DFT results

evGW0@r2SCAN predicts that wolframite-type GaTaO4 has a computed band gap of 5.63 eV. Measurements on it find a band gap of 4.61 eV (powder, diffuse reflectance).
HSEsol gives VCoGe2 (space group #129) a computed band gap of 0.00 eV.
r2SCAN gives Ge6Si5C3 (space group Cm) (-1% uniaxial strain along [001]) a computed band gap of 0.00 eV.
HSE03 predicts that PdSnS (space group #29) has a computed band gap of 0.25 eV.
rev-vdW-DF2 predicts that HgSbAs (space group P3m1) has a computed band gap of 0.00 eV.
r2SCAN predicts that Lu4FeCd3 (space group #123) has a computed band gap of 0.00 eV.
PBEsol predicts that CdGa2O4 (space group #160) has a computed band gap of 0.82 eV. Experiment gives CdGa2O4 (Fd-3m) a band gap of 3.5 eV (powder, diffuse reflectance).
M06-SX predicts that VTe5 (space group Cmcm) has a computed band gap of 0.00 eV.
evGW@r2SCAN gives W2CrSe4Te2 (space group #156) (+1.5% biaxial (0001) strain at constant perpendicular cell length) a computed band gap of 0.55 eV.
r2SCAN gives Ga10N8AsP (space group #21) a computed band gap of 0.00 eV.
PBEsol gives In6P3AsSb2 (space group #156) (+2% axial strain in the [0001] direction) a computed band gap of 0.00 eV.
HSE06 gives Mg2SiO4 (space group #164) (-1.6% isotropic strain within the (0001) plane) a computed band gap of 6.83 eV. Experimentally, unstrained Mg2SiO4 (forsterite, Pnma) has a band gap of 8.4 eV (single crystal).